compound	symmetry	system	method	calculated band gap [eV]	experimental value
Ba2SnTiO6	Pmm2	at 3 GPa	PBE	2.03	-
SnGeSeTe	Pmc2_1	+1% biaxial strain parallel to (100)	HSE03	0.64	-
cubic Rb2Se	-	+2.4% biaxial strain parallel to (110)	PBE0@PBE	3.23	-
Na4Br3Cl	Pm-3m	-	GW (G₀W₀@PBEsol)	6.93	-
Sn2SSe3	P3m1	-	HSE06@PBE	1.10	-
GaAlN2	P3m1	P3m1 order with 50% unlike pairs	HSE06@PBE	3.99	-
Sn2GeSeTe2	P3m1	-	PBE	0.34	-
SiGe5N8	Pm	-	HSE06@PBE	3.84	-
MoTe2	-	sheet, -0.8% uniaxial strain in its plane, at right angles to a shortest lattice vector	PBEsol	1.22	-
CuF	P6_3/mmc	-	r²SCAN	0.00	-
Cs4RhAuC4	P-3m1	-	HSE06@PBE	1.59	-
MgGePAs	R3m	-	vdW-DF-cx	0.00	-
CrW3CN3	P3m1	-	LDA	0.00	-
Bi2InGaO6	P-6m2	at 4.5 GPa	r²SCAN	1.62	-
Sn3MgO4	-	sheet, +1.5% biaxial strain in its plane	HSE06	3.43	-
LaNbO4	P-4m2	-	HSEsol	2.73	LaNbO4 (monoclinic fergusonite, C2/c): band gap 4.35 eV (powder, UV-vis diffuse reflectance)
MgVAsO6	Cm	at a pressure of 3 GPa	r²SCAN	2.59	-
GeSi7	Amm2	-1% biaxial strain parallel to (100)	optB86b-vdW	0.41	-
Pb4Se3S	Pm-3m	-	PBEsol	0.24	-
MgAl2	Cmcm	-	PBE+D3(BJ)	0.00	-
MnFeAs2O6	Cm	-	LAK	0.00	-
Sc3In2GaSe6Te3	-	sheet	PBEsol	0.00	-
Pb2ScVO6	P4/mmm	-	PBEsol	0.00	-
Na2CoSnO4	C2/m	-	HSE06	2.99	-